Calculated properties

Task: estimate the GFN1-xTB (tight binding) result for GaAs (gallium arsenide) (Cmc2_1, orthorhombic).
Answer: volume 24 Å³/atom
In the lab, GaAs (F-43m) shows a volume of 22.59 Å³/atom (diffraction).

Task: estimate the PBE result for a (110)-oriented fluorite cadmium fluoride surface (Fm-3m, cubic) (slab thickness = 11.2 Å).
Answer: ionization energy 7.1 eV
In the lab, CdF2 (Fm-3m) shows an ionisation energy of 11.7 eV (photoemission threshold, UPS).

Task: estimate the rev-vdW-DF2 result for an atomically thin sheet of TlI (thallium iodide) (Cmcm, orthorhombic) (4 monolayers).
Answer: mean distance to the nearest neighbour 3.319 Å, height between the outermost atoms 23.00 Å and mean spacing of the layers 6.467 Å

Task: estimate the PBE+D3 result for a bismuth-for-germanium substitution (Bi_Ge) in ordered Ge0.5SiSn0.5C (I-4m2, tetragonal) (1/5 substitution).
Answer: density of states within about 0.4 eV of the Fermi level 0.143 states/eV per atom